Calculated properties

Within r2SCAN, ZnInGaTe4 in C2 (-3% biaxial strain in the (001) plane) is found to have a volume of 30.9 Å³/atom.
Within PBEsol, AuSbS2 in No. 12 (at 4 gigapascals) (remark: doubtful) is found to have a volume of 19.4 Å³/atom.
Within PBEsol, InScO3 in No. 146 is found to have an electron effective mass m* of 0.41 mₑ.
Within LDA, Rb3Sb2Cl9 in P321 is found to have a lowest zone-center optical phonon frequency (negative if imaginary) of -35.99 cm⁻¹.
Ni8Ge3Si in Imm2 was studied in PBEsol, where its volume equals 11.2 Å³/atom.
Within PBEsol, ordered In0.5Al0.5N in No. 166 ((0001)-plane biaxial strain: -0.5%) is found to have an E_strained − E_unstrained of 0.896 meV/atom and an average in-plane stress (σxx + σyy)/2 (tensile > 0) of -2.593 GPa.
Within SevenNet-0 (machine-learned potential), CoNi3Si4 in No. 6 is found to have a volume of 12.1 Å³/atom.
Within MACE-MPA-0 (machine-learned potential), TiMoRu3Ir3 in No. 99 (remark: without LO-TO splitting) is found to have a highest-frequency Γ mode without LO–TO splitting of 210 cm⁻¹.
rock-salt NaH (+1.2% uniaxial deformation along [001]) was studied in PET-OMat-S (machine-learned potential), where its volume equals 14.2 Å³/atom. Experimentally, unstrained NaH (Fm-3m) has a volume of 14.53 Å³/atom (diffraction).
Within PBEsol, chalcopyrite MgSiAs2 in I-42d is found to have a Debye temperature (elastic) of 319.3 K.
A sheet of RuOCl2 (+2% biaxial strain in its plane) was studied in PBEsol, where its work function equals 5.88 eV.
Within HSE06, ordered In0.5Ga0.25Al0.25P in No. 25 is found to have a computed minimum direct band gap of 2.247 eV.
Within PBEsol, BaNCSCl in No. 11 (+3% [010] uniaxial strain, lateral dimensions fixed) is found to have an E_strained − E_unstrained of 3.232 meV/atom and a uniaxial stress σ (positive in tension) of 1.520 GPa.
Within PET-MAD-S 1.6 (machine-learned potential), ordered Sn0.25Si0.75 in No. 156 (at 1.5 gigapascals) is found to have a volume of 22.9 Å³/atom.
Within PBE+D3, GaAlAs2 in P3m1 is found to have a lowest zone-center optical phonon frequency (negative if imaginary) of 60.65 cm⁻¹.
Within PBE, YScN2 in No. 8 is found to have a formation enthalpy of -1.77 eV per atom.